According to r²SCAN, Th2CN in R-3m has a volume per atom of 18.4 Å3/atom.

According to r²SCAN, orthorhombic Au4CaGe2 in Cmmm has a volume per atom of 19.7 Å3/atom.

According to r²SCAN, hexagonal InNiY in P-62m has a volume per atom of 20.0 Å3/atom.

According to r2SCAN+rVV10, orthorhombic AlLu3O6 in Cmc2_1 has a volume per atom of 12.2 Å3/atom.

According to rev-vdW-DF2, trigonal Ga2Mg2Se5 in P-3m1 has a volume per atom of 23.7 Å3/atom.

At the HSE06 level, B3 MgTe shows a volume per atom of 33.8 Å3/atom. Experimentally, MgTe (P63mc) has a volume of 32.42 Å³/atom (diffraction).

At the r2SCAN+rVV10 level, tetragonal BiCaIn2 in P4/nmm shows a volume per atom of 29.9 Å3/atom.

According to HSE06, orthorhombic Ag3PSe4 in Pmn2_1 has a volume per atom of 25.3 Å3/atom.

According to r2SCAN+rVV10, monoclinic Ga2O9Y4 in P2_1/c has a volume per atom of 13.9 Å3/atom.

At the r2SCAN+rVV10 level, cubic BeTe in F-43m shows a volume per atom of 22.4 Å3/atom.

According to r²SCAN, orthorhombic Si11Y8 in Imm2 has a volume per atom of 20.5 Å3/atom.

At the r2SCAN+U level, tetragonal MnO4SnZn in P4_122 shows a volume per atom of 12.0 Å3/atom.

According to optB88-vdW, RhSnS in P21/c has a volume per atom of 19.2 Å3/atom.

According to HSE06, cubic O12Sb5Y3 in I-43m has a volume per atom of 15.7 Å3/atom.

According to r2SCAN+rVV10, cubic ReSeTe in F-43m has a volume per atom of 22.3 Å3/atom.

At the r2SCAN+U level, orthorhombic B3NaNiO7 in Cmme shows a volume per atom of 8.3 Å3/atom.

At the r2SCAN+rVV10 level, LaInO in P4/nmm shows a volume per atom of 23.5 Å3/atom.

According to r²SCAN, monoclinic BCuSeTe in Cc has a volume per atom of 19.2 Å3/atom.

According to PBEsol, scheelite-type GeHfO4 has a volume per atom of 10.3 Å3/atom. In the lab, it shows a volume of 10.34 Å³/atom (diffraction).

At the HSE06 level, Ag2HgGeTe3Se in Cm shows a volume per atom of 30.9 Å3/atom.

At the r²SCAN level, rhombohedral F6MgOs in R-3 shows a volume per atom of 12.7 Å3/atom.

According to rev-vdW-DF2, hexagonal AuCN in P6mm has a volume per atom of 17.0 Å3/atom.

According to r²SCAN, hexagonal O3Y2 in P-3m1 has a volume per atom of 13.5 Å3/atom. Experimentally, O3Y2 (Ia-3) has a volume of 14.90 Å³/atom (295 K, diffraction).

At the r²SCAN level, orthorhombic OSiTi3 in Cmcm shows a volume per atom of 13.0 Å3/atom.